Ag2HgGeS2Se2 (C2)
functional: r2SCAN
unit cell dimension a: 13.15 angstrom
cell parameter along the b axis: 5.742 angstrom
unit-cell edge length c: 5.785 angstrom
crystallographic density D_x: 5.988 g/cm^3
⟨d_NN⟩: 2.391 angstrom
lattice parameter β (conventional cell): 115.4 degrees

GeSi9C2 (Pmm2), +1.6% uniaxial strain along [100]
functional: r2SCAN
unit cell dimension a: 3.661 angstrom
cell parameter along the b axis: 3.597 angstrom
unit-cell edge length c: 15.21 angstrom
crystallographic density D_x: 2.897 g/cm^3
⟨d_NN⟩: 2.193 angstrom
shortest C–X distance (X in the first shell): 2.012 angstrom

cubic SrF2 (No. 225)
functional: r2SCAN
unit cell dimension a: 5.797 angstrom
crystallographic density D_x: 4.284 g/cm^3
⟨d_NN⟩: 2.510 angstrom
mean bond length at the Sr site for 8-fold coordination: 2.510 angstrom
lab value: a = 5.8 Å (300 K), density = 4.24 g/cm³ (theoretical full density)

TiTaNbAl9 (Fmm2)
functional: r2SCAN
unit cell dimension a: 5.416 angstrom
cell parameter along the b axis: 8.561 angstrom
unit-cell edge length c: 16.24 angstrom
crystallographic density D_x: 4.979 g/cm^3
⟨d_NN⟩: 2.698 angstrom

Ba2LaRuO6 (R-3), +1% uniaxial strain along [0001]
functional: HSE06
remark: not the ground state
unit cell dimension a: 6.040 angstrom
unit-cell edge length c: 14.78 angstrom
crystallographic density D_x: 6.512 g/cm^3
⟨d_NN⟩: 2.153 angstrom
shortest La–X distance (X in the first shell): 2.353 angstrom
maximum first-shell bond length around lanthanum: 2.353 angstrom

HfTiAu2 (No. 99), at p = 5 GPa
functional: r2SCAN
unit cell dimension a: 3.379 angstrom
unit-cell edge length c: 6.140 angstrom
crystallographic density D_x: 14.69 g/cm^3
⟨d_NN⟩: 2.764 angstrom
shortest Hf–X distance (X in the first shell): 2.805 angstrom
maximum first-shell bond length around hafnium: 3.379 angstrom

CrCuTe4 (No. 10)
functional: r2SCAN
unit cell dimension a: 5.644 angstrom
cell parameter along the b axis: 3.969 angstrom
unit-cell edge length c: 7.239 angstrom
crystallographic density D_x: 6.411 g/cm^3
⟨d_NN⟩: 2.655 angstrom
lattice parameter β (conventional cell): 91.26 degrees

CdI2-type SnSe2
functional: r2SCAN+D3(BJ)
unit cell dimension a: 3.825 angstrom
unit-cell edge length c: 6.228 angstrom
crystallographic density D_x: 5.822 g/cm^3
⟨d_NN⟩: 2.712 angstrom
shortest Sn–X distance (X in the first shell): 2.712 angstrom
maximum first-shell bond length around tin: 2.712 angstrom
lab value: a = 3.811, c = 6.137 Å (powder X-ray diffraction), density = 6.01 g/cm³ (trigonal)

4H-SnS2, at p = 2 GPa
functional: r2SCAN+D3(BJ)
unit cell dimension a: 3.632 angstrom
unit-cell edge length c: 11.41 angstrom
crystallographic density D_x: 4.659 g/cm^3
⟨d_NN⟩: 2.556 angstrom
shortest S–X distance (X in the first shell): 2.555 angstrom
maximum first-shell bond length around sulfur: 2.557 angstrom
lab value: SnS2 (berndtite, P-3m1) at ambient pressure: density = 4.5 g/cm³ (synthetic); SnS2 (berndtite-4H, P63mc) at ambient pressure: a = 3.65, c = 11.8 Å

LaRh2Zn3 (P6/mmm)
functional: r2SCAN
unit cell dimension a: 5.432 angstrom
unit-cell edge length c: 4.098 angstrom
crystallographic density D_x: 8.576 g/cm^3
⟨d_NN⟩: 2.673 angstrom
shortest Rh–X distance (X in the first shell): 2.580 angstrom
maximum first-shell bond length around rhodium: 2.580 angstrom

MgZn4S4Se (No. 160)
functional: r2SCAN
unit cell dimension a: 3.885 angstrom
unit-cell edge length c: 47.74 angstrom
crystallographic density D_x: 3.936 g/cm^3
⟨d_NN⟩: 2.357 angstrom
shortest Zn–X distance (X in the first shell): 2.332 angstrom
maximum first-shell bond length around zinc: 2.448 angstrom

AsSeCl (No. 12), at p = 4 GPa
functional: rVV10
unit cell dimension a: 11.96 angstrom
cell parameter along the b axis: 3.702 angstrom
unit-cell edge length c: 6.334 angstrom
crystallographic density D_x: 4.578 g/cm^3
⟨d_NN⟩: 2.634 angstrom
shortest Se–X distance (X in the first shell): 2.568 angstrom

KBr2 (No. 12), (100) biaxial strain, ε = +4.5%
functional: PBEsol
unit cell dimension a: 8.244 angstrom
cell parameter along the b axis: 5.127 angstrom
unit-cell edge length c: 12.52 angstrom
crystallographic density D_x: 2.670 g/cm^3
⟨d_NN⟩: 2.910 angstrom
shortest K–X distance (X in the first shell): 3.242 angstrom

TeO2 (No. 43)
functional: r2SCAN
remark: doubtful: two programs disagree under PBEsol
unit cell dimension a: 8.208 angstrom

D019 WCo3 (P63/mmc), -3% uniaxial strain along [0001]
functional: r2SCAN
unit cell dimension a: 5.082 angstrom
unit-cell edge length c: 3.986 angstrom
crystallographic density D_x: 13.43 g/cm^3
⟨d_NN⟩: 2.463 angstrom
shortest W–X distance (X in the first shell): 2.500 angstrom
maximum first-shell bond length around tungsten: 2.541 angstrom
lab value: unstrained WCo3 (Ni3Sn type (D0_19), P63/mmc): a = 5.13, c = 4.13 Å (X-ray diffraction)

CaPd2As2 (I4/mmm)
functional: r2SCAN
unit cell dimension a: 4.302 angstrom
unit-cell edge length c: 10.25 angstrom
crystallographic density D_x: 7.051 g/cm^3
⟨d_NN⟩: 2.651 angstrom
lab value: a = 4.282, c = 10.088 Å (ThCr2Si2-type, collapsed tetragonal, powder XRD)

Ag6AsPS8 (No. 6)
functional: HSE06
unit cell dimension a: 6.628 angstrom
cell parameter along the b axis: 7.839 angstrom
unit-cell edge length c: 6.935 angstrom
crystallographic density D_x: 4.653 g/cm^3
⟨d_NN⟩: 2.280 angstrom
lattice parameter β (conventional cell): 90.08 degrees

In4AlSb3P2 (No. 8), (001) biaxial strain, ε = +1%
functional: r2SCAN
unit cell dimension a: 22.94 angstrom
cell parameter along the b axis: 4.445 angstrom
unit-cell edge length c: 6.147 angstrom
crystallographic density D_x: 5.022 g/cm^3
⟨d_NN⟩: 2.591 angstrom
shortest Al–X distance (X in the first shell): 2.377 angstrom

IrRhPt10 (No. 139), at p = 3 GPa
functional: r2SCAN
unit cell dimension a: 3.903 angstrom
unit-cell edge length c: 23.49 angstrom
crystallographic density D_x: 20.85 g/cm^3
⟨d_NN⟩: 2.736 angstrom
shortest Rh–X distance (X in the first shell): 2.712 angstrom
maximum first-shell bond length around rhodium: 2.760 angstrom

MgCdHgTe3 (Cm)
functional: r2SCAN
unit cell dimension a: 15.30 angstrom
cell parameter along the b axis: 4.632 angstrom
unit-cell edge length c: 6.514 angstrom
crystallographic density D_x: 5.724 g/cm^3
⟨d_NN⟩: 2.812 angstrom
lattice parameter β (conventional cell): 115.2 degrees

PdTeO3 (No. 11), (001) biaxial strain, ε = +0.5%
functional: r2SCAN+rVV10
unit cell dimension a: 3.903 angstrom
cell parameter along the b axis: 6.276 angstrom
unit-cell edge length c: 6.364 angstrom
crystallographic density D_x: 6.156 g/cm^3
⟨d_NN⟩: 1.929 angstrom
shortest Te–X distance (X in the first shell): 1.889 angstrom

InGaO3 II
functional: r2SCAN
unit cell dimension a: 3.321 angstrom
unit-cell edge length c: 12.04 angstrom
crystallographic density D_x: 6.713 g/cm^3
⟨d_NN⟩: 1.988 angstrom
shortest Ga–X distance (X in the first shell): 1.917 angstrom
maximum first-shell bond length around gallium: 1.958 angstrom
lab value: a = 3.31, c = 12.039 Å (database record of J. Inorg. Nucl. Chem. 30)

WN (No. 8)
functional: r2SCAN
unit cell dimension a: 7.155 angstrom
cell parameter along the b axis: 2.913 angstrom
unit-cell edge length c: 4.268 angstrom
crystallographic density D_x: 15.09 g/cm^3
⟨d_NN⟩: 2.085 angstrom
lattice parameter β (conventional cell): 101.8 degrees
lab value: WN (phase not stated): density = 15940 kg/m³

GeSiO4 (No. 65)
functional: r2SCAN
unit cell dimension a: 6.047 angstrom
cell parameter along the b axis: 6.112 angstrom
unit-cell edge length c: 2.776 angstrom
crystallographic density D_x: 5.332 g/cm^3
⟨d_NN⟩: 1.804 angstrom
shortest Si–X distance (X in the first shell): 1.794 angstrom

TlCdFBr2 (No. 11), (001) biaxial strain, ε = -0.5%
functional: r2SCAN+rVV10
unit cell dimension a: 7.903 angstrom
cell parameter along the b axis: 4.021 angstrom
unit-cell edge length c: 8.849 angstrom
crystallographic density D_x: 6.176 g/cm^3
⟨d_NN⟩: 2.503 angstrom
shortest Br–X distance (X in the first shell): 2.715 angstrom

Li5H4F (R-3m)
functional: HSE06
unit cell dimension a: 2.825 angstrom
unit-cell edge length c: 34.70 angstrom
crystallographic density D_x: 1.199 g/cm^3
⟨d_NN⟩: 1.995 angstrom

CdZn3S2Te2 (No. 160)
functional: r2SCAN
unit cell dimension a: 4.130 angstrom
unit-cell edge length c: 41.14 angstrom
crystallographic density D_x: 5.146 g/cm^3
⟨d_NN⟩: 2.466 angstrom

CaBi (No. 194)
functional: r2SCAN
unit cell dimension a: 4.896 angstrom
unit-cell edge length c: 6.707 angstrom
crystallographic density D_x: 5.942 g/cm^3
⟨d_NN⟩: 3.286 angstrom
shortest Ca–X distance (X in the first shell): 3.286 angstrom
maximum first-shell bond length around calcium: 3.286 angstrom

RhAsSe (P213), -0.75% biaxial strain in the (111) plane
functional: r2SCAN
unit cell dimension a: 5.950 angstrom
crystallographic density D_x: 8.096 g/cm^3
⟨d_NN⟩: 2.434 angstrom
shortest Se–X distance (X in the first shell): 2.425 angstrom
maximum first-shell bond length around selenium: 2.517 angstrom
strain component in the direction normal to (111): 0.561 %
lab value: unstrained RhAsSe (pyrite type, Pa-3): density = 8.16 g/cm³ (298 K, X-ray density)

BaPdAgIn (No. 160)
functional: r2SCAN
unit cell dimension a: 4.748 angstrom
unit-cell edge length c: 16.86 angstrom
crystallographic density D_x: 7.062 g/cm^3
⟨d_NN⟩: 2.895 angstrom

Cu2SiSe3 (No. 44), at p = 0.5 GPa
functional: r2SCAN
unit cell dimension a: 3.879 angstrom
cell parameter along the b axis: 11.52 angstrom
unit-cell edge length c: 5.523 angstrom
crystallographic density D_x: 5.275 g/cm^3
⟨d_NN⟩: 2.322 angstrom
shortest Si–X distance (X in the first shell): 2.256 angstrom
lab value: Cu2SiSe3 (β, monoclinic, Cc) at ambient pressure: density = 5.15 g/cm³

hexagonal ZnSe
functional: r2SCAN
unit cell dimension a: 3.999 angstrom
unit-cell edge length c: 6.572 angstrom
crystallographic density D_x: 5.266 g/cm^3
⟨d_NN⟩: 2.453 angstrom
mean bond length at the Se site for 4-fold coordination: 2.454 angstrom
lab value: a = 3.996 Å (wurtzite, 298 K), density = 5.26 g/cm³ (wurtzite, 300 K)